First-principles data

SbAs$_{3}$ [Pmm2, #25] by HSE06 → theoretical energy band gap 0.00 eV
Ra$_{2}$ZrSe$_{4}$ [I4/mmm, #139] by r²SCAN+rVV10 → theoretical energy band gap 0.70 eV
CuGeF6 [P-1] by HSE06 → theoretical energy band gap 4.76 eV
marcasite cobalt disulfide by HSE06 → theoretical energy band gap 0.00 eV [experiment: CoS2 (Pa-3): band gap = 0 eV (a metal, no gap)]
WMoTe$_{3}$Se [P$\bar{6}$m2, #187] by HSE06 → theoretical energy band gap 0.65 eV
Zn$_{2}$NiSeO$_{6}$ [C2/c, #15] by HSE06 → theoretical energy band gap 2.56 eV
Sr$_{3}$SnN [C2/m, #12] by HSE06 → theoretical energy band gap 0.49 eV
Ca$_{3}$NiSi$_{2}$ [Pnma, #62] by HSE06 → theoretical energy band gap 0.00 eV
PtGeO$_{4}$ [P2/m, #10] by HSE06 → theoretical energy band gap 1.41 eV
CrTiV$_{2}$O$_{6}$ [R3, #146] by HSE06 → theoretical energy band gap 1.41 eV
CaAlCmO$_{4}$ [I4mm, #107] by HSE06 → theoretical energy band gap 4.76 eV
Mg$_{3}$MnN$_{3}$ [P6$_{3}$/mmc, #194] by HSE06 → theoretical energy band gap 1.66 eV
pyrochlore yttrium dititanate [Fd$\bar{3}$m, #227] by HSE06 → theoretical energy band gap 4.50 eV
potassium chromate (K$_{2}$CrO$_{4}$) [Pnma, #62] by HSE06 → theoretical energy band gap 4.52 eV
MgHfBi [P4/nmm, #129] by r²SCAN → theoretical energy band gap 0.00 eV
Rb$_{3}$VCl$_{7}$ [P4/mbm, #127] by HSE06 → theoretical energy band gap 1.99 eV
Na$_{4}$Nd$_{3}$TmS$_{8}$ [R$\bar{3}$m, #166] by HSE06 (remark: 4f levels left out) → theoretical energy band gap 3.04 eV
NiRhCuGe [F$\bar{4}$3m, #216] by HSE06 → theoretical energy band gap 0.00 eV
Ca$_{2}$Au$_{3}$Ga$_{4}$Al [P$\bar{4}$m2, #115] by r²SCAN → theoretical energy band gap 0.00 eV
LaGa2Ge [P4/mmm] by r²SCAN → theoretical energy band gap 0.00 eV
KTl$_{2}$NpF$_{8}$ [I$\bar{4}$m2, #119] by HSE06 → theoretical energy band gap 2.00 eV
Ag$_{2}$Au$_{6}$Sn [C2/m, #12] by HSE06 → theoretical energy band gap 0.00 eV
V$_{4}$Mo$_{3}$Ru [Pmmm, #47] by r²SCAN → theoretical energy band gap 0.00 eV
NaTl3In2Cl6 [C2/m] by HSE06 → theoretical energy band gap 2.32 eV
Ba$_{2}$AmWO$_{6}$ [C2/m, #12] by HSE06 → theoretical energy band gap 0.92 eV
Ba3MgPtO6 [R-3c] by GW (G0W0 from r²SCAN) → theoretical energy band gap 4.78 eV
WTe2 [C2/m] by HSE06 → theoretical energy band gap 0.00 eV [experiment: WTe2 (1T', 6-layer polytype): band gap = 0.06 eV (quantum spin Hall monolayer on bilayer graphene/6H-SiC, ARPES)]
Li2CaPbBr6 [R3] by HSE06 → theoretical energy band gap 4.49 eV
MnAlPaO$_{5}$ [C2/c, #15] by HSE06 → theoretical energy band gap 3.32 eV
Sc$_{2}$PdS [Cmcm, #63] by r²SCAN → theoretical energy band gap 0.00 eV
PaU$_{3}$S$_{4}$ [R$\bar{3}$m, #166] by HSE06 → theoretical energy band gap 0.00 eV
RbBaRhF$_{6}$ [F$\bar{4}$3m, #216] by HSE06 → theoretical energy band gap 4.64 eV